Calculations on elemental thallium (P6_3/mmc, hexagonal) with optB86b-vdW yield a longitudinal speed of sound of 1.93 km/s, a transverse speed of sound of 0.784 km/s and a Debye temperature of 83.4 K. In the lab, it shows a longitudinal speed of sound of 1630 m/s (293 K), a transverse speed of sound of 480 m/s, or 0.48 km/s and a Debye temperature of 96 K (hexagonal).
Calculations on ytterbium (Fm-3m, cubic) with optB88-vdW yield a longitudinal speed of sound of 2.04 km/s, a transverse speed of sound of 1.13 km/s and a Debye temperature of 103 K. In experiments on Yb (fcc, Fm-3m), the longitudinal speed of sound is 1820 m/s. In experiments on Yb (phase not stated), the Debye temperature is 120 K (low-temperature limit, approximate).
Calculations on iron disilicide (Cmce, orthorhombic) with LDA yield a longitudinal speed of sound of 8.68 km/s, a transverse speed of sound of 5.22 km/s and a Debye temperature of 752 K. Experiment gives it a Debye temperature of 630 K (0 K, calorimetric, heat capacity).
Calculations on cubic triiron tetraoxide with vdW-DF2 yield a longitudinal speed of sound of 6.71 km/s, a transverse speed of sound of 3.22 km/s and a Debye temperature of 482 K. When it is measured, the longitudinal speed of sound is 7.38 km/s (magnetite, isotropic polycrystalline average), the transverse speed of sound is 3407 m/s (magnetite, inverse spinel, single crystal, isotropic aggregate average from single-crystal constants, GHz ultrasonic interferometry) and the Debye temperature is 633 K (magnetite, from elastic constants).
Calculations on 1T-hafnium(IV) telluride (P-3m1, trigonal) with r2SCAN+rVV10 yield a longitudinal speed of sound of 2.67 km/s, a transverse speed of sound of 1.64 km/s and a Debye temperature of 166 K.
Calculations on tetragonal thallium monoselenide (I4/mcm, tetragonal) with optB88-vdW yield a longitudinal speed of sound of 2.33 km/s, a transverse speed of sound of 1.25 km/s and a Debye temperature of 133 K. As measured, it has a Debye temperature of 180 K (tetragonal).
Calculations on double perovskite barium nickel tungstate with r²SCAN yield a longitudinal speed of sound of 5.64 km/s, a transverse speed of sound of 3.14 km/s and a Debye temperature of 439 K.
Calculations on Magnéli phase tetravanadium heptoxide with PBEsol yield a longitudinal speed of sound of 8.37 km/s, a transverse speed of sound of 4.31 km/s and a Debye temperature of 668 K. Experimentally, V4O7 (P-1) has a Debye temperature of 729 K.
With PBEsol, we obtain for As2Na2OTi2 (I4/mmm, tetragonal) a longitudinal speed of sound of 5.36 km/s, a transverse speed of sound of 3.07 km/s and a Debye temperature of 381 K.
Calculations on alpha-stannous sulfide (Pnma, orthorhombic) with AM05 yield a longitudinal speed of sound of 3.41 km/s, a transverse speed of sound of 2.05 km/s and a Debye temperature of 230 K. Experiment gives it a longitudinal speed of sound of 3715 m/s (ultrasonic pulse echo), a transverse speed of sound of 1701 m/s (ultrasonic pulse echo) and a Debye temperature of 270 K (orthorhombic, 80 K).
With vdW-DF3-opt2, we obtain for huntite-type yttrium aluminium borate a longitudinal speed of sound of 9.07 km/s, a transverse speed of sound of 4.71 km/s and a Debye temperature of 740 K. Experimentally, it has a Debye temperature of 820 K (calorimetric, approximate, from specific heat at 1.5-25 K).
Calculations on ThCr2Si2-type As2LaPd2 with revTPSS yield a longitudinal speed of sound of 4.51 km/s, a transverse speed of sound of 2.31 km/s and a Debye temperature of 287 K. As measured, it has a Debye temperature of 261 K (ThCr2Si2 type, collapsed tetragonal, calorimetric).
Calculations on AlB2-type manganese diboride with PBEsol yield a longitudinal speed of sound of 9.37 km/s, a transverse speed of sound of 5.63 km/s and a Debye temperature of 942 K. As measured, it has a Debye temperature of 630 K (calorimetric, low-temperature heat capacity).
With optB86b-vdW, we obtain for β-FeSe (P4/nmm) a longitudinal speed of sound of 3.20 km/s, a transverse speed of sound of 1.98 km/s and a Debye temperature of 230 K. In experiments on it, the Debye temperature is 223 K (in the orthorhombic phase below about 90 K, from the low-temperature heat capacity, on a single crystal).
With r2SCAN+D3, we obtain for LaAu2Ge2 (I4/mmm) a longitudinal speed of sound of 3.81 km/s, a transverse speed of sound of 1.92 km/s and a Debye temperature of 233 K.
Calculations on sodium silicide (Na3Si17) (Fd-3m, cubic) with revPBE+D3 yield a longitudinal speed of sound of 7.88 km/s, a transverse speed of sound of 4.43 km/s and a Debye temperature of 547 K. Experimentally, Na3Si17 (Fd-3m) has a Debye temperature of 575 K (type-II clathrate, calorimetric, heat capacity).